DFT results

Within PBEsol, RuCo3Si8 (No. 166) (at 4 GPa) is found to have a volume of 12.8 Å³/atom. In the lab, AlBO3 (R-3c) shows a volume of 7.91 Å³/atom (diffraction). Within PBEsol, calcite-type aluminium orthoborate is found to have a volume of 7.9 Å³/atom. Within PET-OMat-S (machine-learned potential), Pb2BiTaO6 (Amm2) (+3% biaxial strain in the (100) plane) is found to have a volume of 18.7 Å³/atom. NaMgHBr2 (No. 47) (at 5 GPa) was studied in PBE, where its volume equals 19.1 Å³/atom. ScInN2 (R-3m) was studied in PBE, where its volume equals 12.4 Å³/atom. SnGeTi2O8 (P3) (at 3 GPa) was studied in PBEsol, where its volume equals 19.2 Å³/atom. Pb2ZnS2Te (I4mm) was studied in PBE, where its volume equals 29.1 Å³/atom. PbHgS2 (No. 156) was studied in LDA, where its volume equals 28.5 Å³/atom.